Computed values

1. BiTaS2Se2 (P3m1): PBE+D3(BJ) bulk modulus 40 GPa
2. hexagonal ordered GaSe0.75S0.25 (P-6m2, no. 187): PET-MAD-S 1.6+D3(BJ) (machine-learned potential) E_form -0.72 eV/atom
3. cubic perovskite PbZrO3: PBE (remark: doubtful) cell volume per atom 14.7 Å^3/atom; vs observed: PbZrO3 (Pbam): volume = 14.25 Å³/atom (300 K, diffraction)
4. ScMo2Cr (P2/m): SevenNet-0 (machine-learned potential) (remark: without LO-TO splitting) ω_max(Γ) 236 cm^-1
5. tetragonal intermetallic KMgBi (P4/nmm, no. 129): SevenNet-0 (machine-learned potential) cell volume per atom 35.3 Å^3/atom
6. hexagonal CdO (cadmium oxide) (P63mc, no. 186): PBEsol E_form -1.02 eV/atom; vs observed: CdO (fcc, Fm-3m): formation enthalpy = -258.2 kJ/mol (298 K)
7. C16 Zr2Fe: PBEsol theoretical band-gap energy 0.00 eV; vs observed: band gap = 0 eV (a metal, no gap)
8. cubic NiSb (nickel antimonide) (Fm-3m, no. 225): PBEsol bulk modulus 120 GPa
9. tetragonal intermetallic MnFe2Pd3 (P4/mmm, no. 123): PET-OMat-S (machine-learned potential) C44 86.96 GPa
10. In2GaSe3 (indium gallium selenide), nanosheet, +1% uniaxial strain along the shortest lattice vector: WC CBM depth below vacuum 4.07 eV
11. CuAu-I ordered Ga0.5In0.5As: PBE+D3(BJ) cell volume per atom 25.7 Å^3/atom
12. trigonal ZrW5N6 (zirconium tungsten nitride) (P-31m, no. 162): WC density of electronic states g(E) within roughly 0.4 eV on either side of the Fermi level 0.433 states/eV per atom
13. cubic Li2PtSb (lithium platinum antimonide) (F-43m, no. 216): r2SCAN E_form -0.73 eV/atom
14. CuZr (Pm-3m), -1.5% biaxial strain in the (111) plane: EAM (force field) strain-induced change in total energy 6.145 meV/atom, average in-plane stress (tensile positive) -4.045 GPa
15. tetragonal Y3Si2F (P-4m2, no. 115): PBE (remark: doubtful: it includes the strain energy of another functional's geometry) E_form -1.13 eV/atom
16. tetragonal intermetallic Co2PdPtCu4 (P4mm, no. 99), (001) biaxial strain, ε = +0.75%: PBE cell volume per atom 12.8 Å^3/atom